First-principles data

Task: estimate the PBEsol result for Ga2AlN2P (space group Imm2).
Answer: ΔEf -0.6 eV atom⁻¹

Q: What does r2SCAN give for La3ScSb5 (space group P6_3/mcm)?
A: The computed energy gap is 0.0 eV.

Task: estimate the HSE06 result for Pt6CoSi7 (space group P4/mmm).
Answer: near-Fermi-level density of states (DOS, window half-width ≈ 0.4 eV) 0.283 states/eV per atom

Task: estimate the r2SCAN+rVV10 result for 3R graphite (C) (-2% uniaxial strain along [0001]).
Answer: cell length a 2.457 angstrom, unit-cell edge length c 9.825 angstrom, theoretical density 2.329 g/cm^3, average nearest-neighbor distance 1.419 angstrom, shortest C–neighbor distance in the first coordination shell 1.419 angstrom and longest center-to-vertex distance in the C coordination polyhedron 1.419 angstrom
In experiments on unstrained C (hexagonal, P63/mmc), the density is 2.26 g/cm³ (293 K). In experiments on unstrained C (β graphite, R-3m), a = 2.461, c = 10.064 Å.

Task: estimate the GW (G0W0 from r2SCAN) result for Mo2SSeTe2 (space group P3m1).
Answer: computed energy gap 0.6 eV

Task: estimate the optPBE-vdW result for IrInF6 (space group R-3m) (remark: doubtful: it relaxed to a cell whose proportions differ from the given one's by over 8%).
Answer: ΔEf -1.8 eV atom⁻¹

Task: estimate the PET-OMat-S (machine-learned potential) result for YbCuGe (space group P63/mmc) (remark: doubtful: it relaxed to a cell whose proportions differ from the given one's by over 8%).
Answer: volume 18 A^3/atom
As measured, YbCuGe (P63mc) has a volume of 18.04 Å³/atom (diffraction).

Task: estimate the PBEsol result for BaAl2HfO6 (space group P2_1/c) (at 2.5 GPa).
Answer: computed smallest direct gap 3.945 eV

Q: What does r2SCAN+rVV10 give for ReMo2PtSe8 (space group P2/m)?
A: The mean distance between the rhenium site and the 6 closest atoms is 2.499 angstrom.

Task: estimate the r2SCAN result for LuGa2Al4P7 (space group Imm2).
Answer: hole eff. mass (directional harmonic avg.) 0.528 m0

Q: What does PBEsol give for CsCl-type LuZn (-1.6% biaxial strain in the (001) plane)?
A: The computed energy gap is 0.0 eV.

Task: estimate the LDA result for SrPtO3 (space group P6_322).
Answer: hole eff. mass (directional harmonic avg.) 2.074 m0

Task: estimate the N12-SX result for Cs2MgCdP2 (space group P-4m2).
Answer: computed smallest direct gap 1.596 eV

Task: estimate the rVV10 result for C13H6Se12 (space group P-1) (on the lattice of C13H6S12).
Answer: average nearest-neighbor distance 1.491 angstrom and mean distance between the selenium site and the 2 closest atoms 1.930 angstrom

Q: What does PET-OMat-S+D3(BJ) (machine-learned potential) give for Al2InGaSe2S2 (space group Cm) (Cm order with 67% unlike pairs) (remark: doubtful: it relaxed to a cell whose proportions differ from the given one's by over 8%)?
A: The total energy minus that of the Cm configuration in which 0% of pairs are unlike is -6.339 meV/atom.

Task: estimate the HSE06 result for ZrAu2Al (space group P63/mmc) (-2.4% biaxial strain in the (0001) plane, other dimensions held).
Answer: near-Fermi-level density of states (DOS, window half-width ≈ 0.2 eV) 0.372 states/eV per atom

Q: What does HSE06 give for In3GaAlSb5 (space group Imm2)?
A: The computed smallest direct gap is 0.591 eV.

Q: What does r2SCAN give for HgSnBi2 (space group Pmmn)?
A: The ΔEf is 0.1 eV atom⁻¹.

Task: estimate the LDA result for Co2CuAl (space group P4/mmm).
Answer: magnetization M 0.3 Bohr magnetons per atom

Task: estimate the rVV10 result for Fe7Ni2 (space group P-3m1) (+3.6% biaxial strain in the (0001) plane).
Answer: near-Fermi-level density of states (DOS, window half-width ≈ 0.2 eV) 1.108 states/eV per atom, spin polarization near EF -66.72 %, maximum local spin moment 2.757 μB, magnetocrystalline anisotropy energy (MAE, easy axis positive) -0.032 meV/atom, magnetocrystalline anisotropy energy density (positive for an easy axis) -0.414 MJ/m³ and atomic orbital magnetic moment (most magnetic element) 0.062 μB

Task: estimate the r2SCAN result for K2PdTe2 (space group Cmc2_1).
Answer: median photon energy hν for optical transitions 3.239 eV

Q: What does EAM (force field) give for ordered Mo0.5W2.5Ta (space group Pm) (remark: without LO-TO splitting)?
A: The highest Γ-point phonon frequency is 236 1/cm.

Task: estimate the rVV10 result for C14H18Ag2Cl4N2 (space group C2/m) (remark: doubtful).
Answer: effective mass of electrons 1.12 m0

Q: What does PBEsol give for Cr5Ge3C (space group P6_3/mcm) (-3.6% uniaxial strain along [0001], other dimensions held) (remark: doubtful)?
A: The E(ε) − E(0) is 14.83 meV/atom.

Q: What does HSE06+D3(BJ) give for C4H6Te2 (space group Fdd2)?
A: The computed smallest direct gap is 3.426 eV and the hole eff. mass (directional harmonic avg.) is 2.568 m0.

Task: estimate the SOGGA result for TaNb2Mo4 (space group R3m) (remark: doubtful: it includes the strain energy of another functional's geometry).
Answer: ΔEf 0.3 eV atom⁻¹

Q: What does PBEsol give for Rh3Ni3Ru2Al8 (space group P4/mmm) (+0.5% biaxial strain in the (001) plane)?
A: The volume is 13 A^3/atom.

Task: estimate the PBEsol result for Mg2La3YO8 (space group Amm2).
Answer: volume 13 A^3/atom

Q: What does GLLB-SC give for CuAlTe2 (space group I-42d) (-2.25% uniaxial strain along [001])?
A: The computed energy gap is 2.4 eV.
In the lab, unstrained CuAlTe2 (I-42d) shows a band gap of 2.06 eV (approximate).

Task: estimate the PBEsol result for CsCl-type NpAs (space group Pm-3m).
Answer: near-Fermi-level density of states (DOS, window half-width ≈ 0.2 eV) 2.245 states/eV per atom, avg. Fermi velocity vF 1.351 10⁵ m/s, spin polarization near EF 90.57 %, Hill-averaged shear modulus GH 31.03 GPa, polycrystalline Young's modulus (Hill) 85.04 GPa and maximum local spin moment 3.747 μB
When NpAs (NaCl type, Fm-3m) is measured, the ordered moment is 2.5 μB (single crystal, for Np, field-induced ferromagnetic state at 50 kOe, neutron diffraction).

Task: estimate the PBEsol result for CuBS2 (space group P21) (+1.5% uniaxial strain along [001]).
Answer: hole eff. mass (directional harmonic avg.) 1.360 m0, E(ε) − E(0) 1.508 meV/atom and σ (uniaxial, tension positive) 2.177 GPa

Task: estimate the PBEsol result for δ-NbN (remark: doubtful).
Answer: near-Fermi-level density of states (DOS, window half-width ≈ 0.2 eV) 0.434 states/eV per atom